HgSe (space group P3₂21) | SevenNet-l3i5 (machine-learned potential) (remark: without LO-TO splitting) | highest optical phonon frequency at Γ: 216 cm⁻¹; vs measured: HgSe (F-43m): highest zone-centre phonon 132 cm⁻¹ (far-infrared reflectivity)
delafossite PtCoO₂ | HSE06 | density of states within about 0.2 eV of the Fermi energy: 0.063 states/eV per atom
ZnTlAlSeS₂Te (space group P1) | PBEsol | enthalpy of formation: -0.53 eV atom⁻¹
PdAlSb (space group F-43m), on the lattice of NiAlSb | PBEsol | min. optical phonon freq. at Γ (imag. as negative): 220.5 cm⁻¹
cubic CdTe, under 1 GPa pressure | PET-OMAD-S (machine-learned potential) | bulk modulus B: 43 GPa; vs measured: CdTe (F-43m) at ambient pressure: bulk modulus 42.4 GPa
Sc₆Ir₃CuAg₂ (space group Immm) | HSE06 | enthalpy of formation: -0.77 eV atom⁻¹
TiCoAl2 (space group P4/mmm) | HSE06 | density of states within about 0.2 eV of the Fermi energy: 0.367 states/eV per atom | spin polarisation of the electronic states near the Fermi level: -3.03 % | max. atomic spin moment m_s: 1.800 Bohr magnetons
Co₂Sn₃Pb (space group Fmm2) | PET-OMat-S (machine-learned potential) | bulk modulus B: 85 GPa
wurtzite AlAs (space group P6₃mc), under 1 GPa pressure | LDA | average volume per atom: 22.1 A^3/atom; vs measured: AlAs (F-43m) at ambient pressure: volume 22.67 Å³/atom (diffraction)
rutile SnO₂, +1.2% [100] uniaxial strain | r2SCAN | average volume per atom: 12.1 A^3/atom; vs measured: unstrained SnO2 (P42/mnm): volume 11.92 Å³/atom (diffraction)
Na₂PdH₆ (space group Fm3̄m) | LDA | enthalpy of formation: -0.34 eV atom⁻¹
CoCu₃ (space group R3̄m) | r2SCAN | average volume per atom: 11.3 A^3/atom
SrGeF6 (space group Fm-3m), +2.4% biaxial strain in the (111) plane | PBEsol | static relative permittivity: 4.7
In₂BiSe (space group R3̄m) | PET-OMat-S (machine-learned potential) | bulk modulus B: 44 GPa
ordered CdSe₀.₅S₀.₅ (space group P3m1), superlattice period 1 + 1 | HISS | calculated band gap: 2.11 eV
MgCaTe₂ (space group P4/mmm) | r2SCAN (remark: without LO-TO splitting) | highest optical phonon frequency at Γ: 201 cm⁻¹
Cs₂LiAlF₆ (space group P3̄m1) | DSH | calculated direct gap E_g,dir: 13.40 eV
Sr₂YAgS₄ (space group P2/m) | r2SCAN+SOC | enthalpy of formation: -1.97 eV atom⁻¹
Zr₂PdP₃ (space group P4̄m2) | PET-MAD-S 1.6 (machine-learned potential) | shear modulus (VRH average): 30.40 GPa | Young's modulus (Voigt–Reuss–Hill average): 84.35 GPa | C11: 194.3 GPa | C12: 91.03 GPa | C13: 91.41 GPa | C33: 188.6 GPa
MoPt₅ (space group Cmmm) | r2SCAN | min. optical phonon freq. at Γ (imag. as negative): 90.77 cm⁻¹
B1 ScSe, under biaxial strain of +1% in the (001) plane | LDA | min. optical phonon freq. at Γ (imag. as negative): 240.1 cm⁻¹
MgS (space group P6₃/mmc), keeping the MgSe lattice | r2SCAN0 | calculated direct gap E_g,dir: 4.708 eV
PtPdSi (space group P4/nmm) | r2SCAN | average volume per atom: 14.6 A^3/atom
Ca₂WO₅ (space group C2) | PBEsol | average volume per atom: 14.8 A^3/atom